In experiments on C4H10I3NOPb (P212121), the volume is 14.70 Å³/atom (100 K, diffraction). r2SCAN+rVV10 gives C₄H₁₀I₃NOPb [P2₁2₁2₁] a mean atomic volume of 14.5 Å^3/atom.
r2SCAN+U gives Mn₃Rb₂O₄ [C2/c] a mean atomic volume of 16.5 Å^3/atom.
r2SCAN meta-GGA gives InPt₉Y₂ [P4/mmm] a mean atomic volume of 16.9 Å^3/atom.
r2SCAN+U gives Co₃CdP₈O₂₄ [C2] a mean atomic volume of 12.3 Å^3/atom.
r2SCAN+rVV10 gives PtBa₃ [Cmcm] a mean atomic volume of 43.5 Å^3/atom.
r2SCAN meta-GGA gives ScCuEuSeS₂ [Cmcm] a mean atomic volume of 20.8 Å^3/atom.
As measured, C20H20N4 (P-1) has a volume of 9.44 Å³/atom (123 K, diffraction). r2SCAN+rVV10 predicts that C20H20N4 [P-1] has a mean atomic volume of 9.1 Å^3/atom.
r2SCAN meta-GGA predicts that Pt₂VNb₅ [P4̄m2] has a mean atomic volume of 16.8 Å^3/atom.